Computed values

compound, space group, system, experiment, theory, remark, result
In3GaSe3S, -, "sheet, -0.75% biaxial strain in its plane", -, PET-MAD-S 1.6 (machine-learned potential), -, strain energy per atom 0.934 meV per atom; mean in-plane 2D stress (positive = tensile) -0.611 N/m
CdS, P63mc, on the lattice of CdSe, unstrained CdS (P63mc): band gap 2.42 eV, r2SCANh, -, computed minimum direct energy gap 1.786 eV
rhombohedral ordered K0.5Na0.5BiO3, No. 146, -, -, PBE, -, ρ 5.754 g/cm^3; mean nearest-neighbour (NN) spacing 2.215 Å; a-axis length 5.737 Å; unit cell dimension c 17.50 Å
trigonal Ga5AlP6, No. 156, -, -, PBE, -, a-axis length 3.881 Å; unit cell dimension c 19.18 Å; ρ 3.727 g/cm^3; mean nearest-neighbour (NN) spacing 2.381 Å; minimum first-shell coordination distance d_min of P 2.377 Å; maximum distance from P to its first-shell neighbors 2.394 Å
MgCd2Zn3O6, Cm, at 15 GPa, -, HSE06@PBE, -, computed band-gap energy 2.26 eV
monoclinic ordered InP0.5As0.5, No. 8, uniaxial strain ε = -2% along [100], -, PBE, -, strain energy per atom 2.595 meV per atom; uniaxial stress σ (positive in tension) -1.470 GPa
4H-ZnS, P63mc, -1.6% biaxial strain in the (0001) plane, "unstrained ZnS (F-43m): highest zone-centre phonon 277.5 cm⁻¹ (16 K, Raman scattering)", Stillinger-Weber (force field), without LO-TO splitting, top zone-centre optical mode 481 cm⁻¹
trigonal La2Au2GeIn, No. 156, uniaxial strain ε = +1% along [1-100], -, PBEsol, -, electronic DOS in a window of about ±0.2 eV centered on the Fermi energy 0.716 states/eV per atom; strain energy per atom 0.478 meV per atom; uniaxial stress σ (positive in tension) 0.563 GPa
hexagonal VSiC2, No. 186, -, -, PBEsol, -, volume per atom 10.8 Å3/atom
In2AlGaAs3Sb, Pmm2, -, -, PBEsol, -, a-axis length 4.234 Å; unit-cell edge length b 8.452 Å; unit cell dimension c 5.981 Å; ρ 5.220 g/cm^3; mean nearest-neighbour (NN) spacing 2.542 Å
orthorhombic ordered Ta0.5Nb0.5MoP2, No. 38, "(001) biaxial strain, ε = +3%", -, rSCAN, -, electronic DOS in a window of about ±0.2 eV centered on the Fermi energy 0.500 states/eV per atom
hexagonal ordered Ta0.5Nb0.5N, No. 174, uniaxial strain ε = +1% along [0001], -, PBE+rVV10L, -, computed band-gap energy 0.00 eV
pyrochlore lanthanum hafnate, No. 227, -, "La2Hf2O7 (Fd-3m): band gap 5.6 eV (film, photoconductivity)", B3LYP+D3(BJ)-ATM, -, computed band-gap energy 6.27 eV
monoclinic ordered Sn0.5Si0.5Se2, No. 5, "(010) biaxial strain, ε = -4.5%", -, PBE, -, volume per atom 31.6 Å3/atom
trigonal ordered In0.25Ga0.75Se0.75S0.25, No. 156, external pressure of 4.5 GPa, -, LDA, doubtful, conduction-band effective mass 0.10 m_0
hexagonal lithium aluminate, No. 194, -, -, HSE06, -, computed minimum direct energy gap 5.471 eV